Simulation summary

[PBE] In2AlAsSb2 in Cm: calculated density = 4.982 g/cm^3, mean nearest-neighbour distance = 2.665 Å, a = 16.63 Å, b = 4.481 Å, lattice parameter c = 10.69 Å, ∠(a, c) of the conventional cell = 105.7 °
[PBEsol] AlInGa2O6 in Cm, No. 8: calculated density = 5.699 g/cm^3, mean nearest-neighbour distance = 1.891 Å, a = 12.32 Å, b = 3.075 Å, lattice parameter c = 5.989 Å, ∠(a, c) of the conventional cell = 104.3 °
[PBEsol] In3GaO6 in R3, No. 146: calculated density = 7.092 g/cm^3, mean nearest-neighbour distance = 2.050 Å, a = 5.393 Å, lattice parameter c = 14.23 Å, average distance from In to its 6 nearest neighbors = 2.193 Å, average distance from Ga to its 6 nearest neighbors = 2.027 Å
[PBE] Y2Sc3InN6 in Cm, No. 8: calculated density = 5.490 g/cm^3, mean nearest-neighbour distance = 2.288 Å, a = 17.20 Å, b = 3.319 Å, lattice parameter c = 5.740 Å, ∠(a, c) of the conventional cell = 109.2 °
[PBE] ZnSnO3 in Ibam: calculated density = 4.336 g/cm^3, mean nearest-neighbour distance = 1.970 Å, a = 10.44 Å, b = 11.35 Å, lattice parameter c = 5.998 Å, average distance from Sn to its 4 nearest neighbors = 1.962 Å
[PBE] Zr4InGa in P-6m2, No. 187: calculated density = 7.158 g/cm^3, mean nearest-neighbour distance = 2.885 Å, a = 4.973 Å, lattice parameter c = 5.951 Å, average distance from Zr to its 11 nearest neighbors = 3.136 Å
[PBEsol] Mg3Cd5Hg2S2Se8 in Pm, No. 6: calculated density = 5.323 g/cm^3, mean nearest-neighbour distance = 2.568 Å, a = 7.338 Å, b = 4.259 Å, lattice parameter c = 17.45 Å, ∠(a, c) of the conventional cell = 97.83 °
[PBEsol] Cs3RbSe6 in Cm, No. 8: calculated density = 4.525 g/cm^3, mean nearest-neighbour distance = 2.840 Å, a = 11.56 Å, b = 7.641 Å, lattice parameter c = 7.961 Å, ∠(a, c) of the conventional cell = 90.43 °
[PBE+D3(BJ)] WHf2ReSe8 in Pmm2, No. 25: calculated density = 8.768 g/cm^3, mean nearest-neighbour distance = 2.563 Å, a = 3.404 Å, b = 12.63 Å, lattice parameter c = 5.986 Å, average distance from Hf to its 6 nearest neighbors = 2.647 Å
[PBE] Zn2Hg2S3Se in Pmm2, No. 25: calculated density = 6.061 g/cm^3, mean nearest-neighbour distance = 2.448 Å, a = 4.077 Å, b = 8.104 Å, lattice parameter c = 5.862 Å, average distance from Zn to its 4 nearest neighbors = 2.411 Å
[PBE] Ga4Se3S3 in P1, No. 1: calculated density = 4.180 g/cm^3, mean nearest-neighbour distance = 2.379 Å, a = 6.565 Å, b = 6.654 Å, lattice parameter c = 6.752 Å, average distance from Se to its 2 nearest neighbors = 2.406 Å
[PBE] Cs2Ni2PdSe4 in C2/m, No. 12: calculated density = 5.052 g/cm^3, mean nearest-neighbour distance = 2.665 Å, a = 6.472 Å, b = 15.18 Å, lattice parameter c = 6.187 Å, ∠(a, c) of the conventional cell = 119.4 °
[LDA] ScInAl2O6 in R3: calculated density = 5.283 g/cm^3, mean nearest-neighbour distance = 1.910 Å, a = 5.070 Å, lattice parameter c = 13.12 Å, average distance from In to its 6 nearest neighbors = 2.176 Å, average distance from Sc to its 6 nearest neighbors = 2.113 Å
[PBEsol] Ga3AsPSb in P1: calculated density = 5.140 g/cm^3, mean nearest-neighbour distance = 2.421 Å, average distance from As to its 4 nearest neighbors = 2.461 Å, average distance from P to its 4 nearest neighbors = 2.382 Å
[PBE+D3(BJ)] Ag4BrClI2 in I4mm, No. 107: calculated density = 6.209 g/cm^3, mean nearest-neighbour distance = 2.741 Å, a = 6.321 Å, lattice parameter c = 10.72 Å, average distance from Cl to its 4 nearest neighbors = 2.691 Å, average distance from Br to its 4 nearest neighbors = 2.767 Å
[PBE] CsKPtC2 in P3m1: calculated density = 4.695 g/cm^3, mean nearest-neighbour distance = 2.201 Å, average distance from Cs to its 15 nearest neighbors = 3.727 Å, average distance from K to its 15 nearest neighbors = 3.742 Å
[r2SCAN] La3YZr4O14 in R-3m, No. 166: calculated density = 5.874 g/cm^3, mean nearest-neighbour distance = 2.151 Å, a = 7.594 Å, lattice parameter c = 18.59 Å, average distance from La to its 8 nearest neighbors = 2.550 Å, average distance from Y to its 8 nearest neighbors = 2.494 Å
[PBEsol] CaSnTe2 in P4/mmm, No. 123: calculated density = 5.465 g/cm^3, mean nearest-neighbour distance = 3.150 Å, average distance from Sn to its 6 nearest neighbors = 3.157 Å, average distance from Ca to its 6 nearest neighbors = 3.157 Å
[PBE] AlIn3B2P2As4 in C2, No. 5: calculated density = 4.803 g/cm^3, mean nearest-neighbour distance = 2.334 Å, a = 5.480 Å, b = 17.38 Å, lattice parameter c = 5.478 Å, ∠(a, c) of the conventional cell = 90.16 °
[PBE] Si2GeO6 in C222: calculated density = 2.785 g/cm^3, mean nearest-neighbour distance = 1.637 Å, a = 5.167 Å, b = 9.103 Å, lattice parameter c = 5.700 Å, average distance from Si to its 4 nearest neighbors = 1.624 Å
[PBEsol] KLaSiCO6 in Pmn2_1, No. 31: calculated density = 3.543 g/cm^3, mean nearest-neighbour distance = 1.663 Å, a = 5.458 Å, b = 6.366 Å, lattice parameter c = 8.473 Å, average distance from C to its 3 nearest neighbors = 1.300 Å
[PBE] Al4NAs3 in I-42m, No. 121: calculated density = 3.719 g/cm^3, mean nearest-neighbour distance = 2.155 Å, a = 5.406 Å, lattice parameter c = 10.60 Å, mean Al NN distance = 1.967 Å
[PBEsol] Hg4SeTe2S in Pm, No. 6: calculated density = 7.902 g/cm^3, mean nearest-neighbour distance = 2.647 Å, a = 6.246 Å, b = 4.429 Å, lattice parameter c = 8.877 Å, ∠(a, c) of the conventional cell = 90.08 °
[r2SCAN] TaRuO4 in Pmmm, No. 47: calculated density = 8.512 g/cm^3, mean nearest-neighbour distance = 1.979 Å, a = 3.110 Å, b = 6.567 Å, lattice parameter c = 6.610 Å, average distance from Ru to its 6 nearest neighbors = 2.037 Å
[PBE] SnO2 in P6222: calculated density = 3.583 g/cm^3, mean nearest-neighbour distance = 1.951 Å, a = 6.033 Å, lattice parameter c = 6.648 Å, average distance from Sn to its 4 nearest neighbors = 1.951 Å [experiment: SnO2 (P42/mnm): density = 6.95 g/cm³ (298 K)]
[PBEsol] HfZr2TiS8 in C222: calculated density = 4.204 g/cm^3, mean nearest-neighbour distance = 2.452 Å, a = 7.030 Å, b = 10.63 Å, lattice parameter c = 7.036 Å, average distance from S to its 3 nearest neighbors = 2.490 Å
[PBEsol] Y2In2AlGa3O12 in R3, No. 146: calculated density = 6.099 g/cm^3, mean nearest-neighbour distance = 2.018 Å, a = 5.331 Å, lattice parameter c = 27.73 Å, average distance from Ga to its 6 nearest neighbors = 2.036 Å, average distance from Al to its 6 nearest neighbors = 1.961 Å
[PBE] CuAg3O2 in Ibam, No. 72: calculated density = 7.683 g/cm^3, mean nearest-neighbour distance = 2.137 Å, a = 6.565 Å, b = 9.231 Å, lattice parameter c = 5.980 Å, average distance from Cu to its 4 nearest neighbors = 2.075 Å
[PBEsol] Y2ScAlO6 in R3, No. 146: calculated density = 4.796 g/cm^3, mean nearest-neighbour distance = 2.013 Å, a = 5.379 Å, lattice parameter c = 14.33 Å, average distance from Al to its 6 nearest neighbors = 1.960 Å, average distance from Sc to its 6 nearest neighbors = 2.128 Å
[PBE] Si2N2O in Cmc21: calculated density = 2.730 g/cm^3, mean nearest-neighbour distance = 1.677 Å, a = 8.966 Å, b = 5.550 Å, lattice parameter c = 4.898 Å, average distance from Si to its 4 nearest neighbors = 1.714 Å [experiment: density = 2.81 g/cm³ (orthorhombic, theoretical (full) density), a = 8.891, b = 5.478, c = 4.83 Å (diffraction, on the paper's own axes)]
[PBE] WIrRu2O8 in P2/m, No. 10: calculated density = 8.861 g/cm^3, mean nearest-neighbour distance = 1.960 Å, a = 4.609 Å, b = 3.086 Å, lattice parameter c = 9.305 Å, ∠(a, c) of the conventional cell = 90.69 °
[LDA] Sc2GaPO7 in Cm: calculated density = 3.901 g/cm^3, mean nearest-neighbour distance = 1.719 Å, a = 6.492 Å, b = 8.499 Å, lattice parameter c = 4.798 Å, ∠(a, c) of the conventional cell = 103.3 °